DFT results

GGA-PBE gives Ge2N2O (space group Imm2, orthorhombic) (-1.5% strain applied along the [010] axis) an electron band mass of 0.33 m0.
MACE-MPA-0 (machine-learned potential) predicts that HfGeSi2O8 (space group P3m1) has a frequency of the lowest Γ-point optical mode (negative values denote imaginary frequencies) of -143.4 cm^-1.
TPSS gives CrI2 (space group P21) a net magnetization of 0.00 μB/atom.
LDA predicts that MnMoGe2 (space group P21, monoclinic) (-1% isotropic strain within the (001) plane) has a calculated electronic band gap of 0.00 eV.
SevenNet-0 (machine-learned potential) gives BaSnCO (space group P3m1) (at 2 GPa) a cell volume per atom of 19.8 A^3/atom.
HSE06@PBE gives Ba2HfO4 (space group I4/mmm, tetragonal) (8 GPa) a calculated minimum direct band gap of 5.155 eV.
GGA-PBEsol gives MoPtNi (space group Imm2, orthorhombic) (-2% strain applied along the [001] axis) a unit cell dimension a of 2.695 Å, a length of lattice vector b of 3.806 Å, a c of 7.822 Å, a theoretical density of 14.48 g/cc, an average nearest-neighbor distance ⟨dNN⟩ of 2.586 Å and a shortest Pt–neighbor distance in the first coordination shell of 2.581 Å.
LDA predicts that InAlN2 (space group P3m1) (remark: doubtful) has an ε∞ (isotropic average) of 6.069.
GGA-PBE predicts that NbP (niobium phosphide) (space group I41md, tetragonal) (+3% isotropic strain within the (001) plane) has a lattice strain Δd/d0 of the (001) planes of -2.624 %.
GGA-PBEsol gives ordered Cd0.25Zn0.75S0.75Se0.25 (space group R3m, rhombohedral) (+3% isotropic strain within the (0001) plane) (remark: doubtful) an ε∞ (isotropic average) of 6.637 and a static refractive index n(0) averaged over directions of 2.576.
GGA-PBE predicts that TiPt3SSe7 (space group Pm) (at 4 GPa) (remark: doubtful) has an electronic density of states near the Fermi level (within about 0.4 eV) of 0.254 states/eV per atom.
LDA gives a two-dimensional crystal of ZnWO4 (zinc tungstate) (+2% in-plane biaxial strain) an electron affinity χ of 4.61 eV.
PBE+SOC gives a two-dimensional crystal of ordered Cd0.5Zn0.5F2 an electron band mass of 0.56 m0.
GGA-PBE gives NbTi3Si2Ge2 (space group Pmmm, orthorhombic) (7.5 GPa) an electronic density of states near the Fermi level (within about 0.2 eV) of 0.581 states/eV per atom.
SCAN gives Ge2ZrHfO6 (space group Amm2) a calculated electronic band gap of 2.78 eV.
GGA-PBE predicts that In2Al5BN8 (space group P3m1, trigonal) (1.5 GPa) has a unit cell dimension a of 3.168 Å, a c of 20.70 Å, a theoretical density of 4.497 g/cc, an average nearest-neighbor distance ⟨dNN⟩ of 1.858 Å, a shortest N–neighbor distance in the first coordination shell of 1.493 Å and a distance from nitrogen to the furthest atom in its first coordination sphere of 2.076 Å.
PET-OMat-S (machine-learned potential) predicts that ZrMoN2 (space group R-3m, rhombohedral) (+1.5% isotropic strain within the (10-10) plane) has a cell volume per atom of 11.1 A^3/atom.
r²SCAN predicts that W2CoPt (space group Pmm2, orthorhombic) has a cell volume per atom of 14.2 A^3/atom.
revPBE predicts that HfAuGa (space group P-6m2, hexagonal) (+3% isotropic strain within the (0001) plane) has an electronic density of states near the Fermi level (within about 0.2 eV) of 0.465 states/eV per atom.
PET-OMat-S (machine-learned potential) gives TaNbCrC3 (space group Imm2, orthorhombic) a bulk modulus B of 268 GPa.
GGA-PBE predicts that MgIrAs2 (space group R3m, rhombohedral) has an electronic density of states near the Fermi level (within about 0.2 eV) of 0.535 states/eV per atom and an avg. Fermi velocity vF of 4.735 10⁵ m/s.
GGA-PBEsol gives CoNi2RhAl4 (space group Fmm2, orthorhombic) a theoretical density of 6.674 g/cc, an average nearest-neighbor distance ⟨dNN⟩ of 2.473 Å, a unit cell dimension a of 5.715 Å, a length of lattice vector b of 11.67 Å and a c of 11.55 Å.
GFN1-xTB (tight binding) gives hexagonal-diamond germanium (-1% strain applied along the [11-20] axis) (remark: without LO-TO splitting) a maximum zone-center phonon frequency (no LO-TO splitting) of 236 cm^-1. In experiments on unstrained Ge (4-layer polytype, P63/mmc), the highest zone-centre phonon is 299 cm⁻¹ (powder, Raman).
GGA-PBEsol predicts that RuMo4 (space group I4/mmm) has an electronic density of states near the Fermi level (within about 0.2 eV) of 0.858 states/eV per atom.
GGA-PBEsol gives ordered InGa0.5Al0.5O3 (space group R3, rhombohedral) a frequency of the lowest Γ-point optical mode (negative values denote imaginary frequencies) of 140.3 cm^-1.
GGA-PBE gives IrNiSi (space group F-43m, cubic) (in the CoNiSi lattice) a N(EF) of 0.694 states/eV per atom and an avg. Fermi velocity vF of 4.056 10⁵ m/s.
PBE+U gives Ca3ZnF8 (space group Cmmm, orthorhombic) (-3.6% isotropic strain within the (100) plane) an electron band mass of 0.59 m0.
GW (G0W0@PBEsol) gives sphalerite (zinc sulfide) a calculated electronic band gap of 3.33 eV. Measurements on it find a band gap of 3.84 eV (β, zincblende).
HSE06@PBE predicts that InGa3Al2P6 (space group Cm, monoclinic) ((100) plane strained biaxially by +2.4%, remaining dimensions unchanged) has a calculated minimum direct band gap of 1.821 eV.
r2SCAN0 predicts that ordered In0.5Ga0.5P0.5Sb0.5 (space group R3m, rhombohedral) has a calculated electronic band gap of 1.26 eV.
revPBE predicts that TaPbSe2 (space group P-6m2) (at 4 GPa) has a cell volume per atom of 23.9 A^3/atom. In experiments on TaPbSe2 (P-6m2) at ambient pressure, the volume is 23.96 Å³/atom (diffraction).
GGA-PBE predicts that Pb2TiMoO6 (space group Fm-3m, cubic) (in the Ba2TiMoO6 lattice) (remark: doubtful) has a net magnetization of 0.08 μB/atom.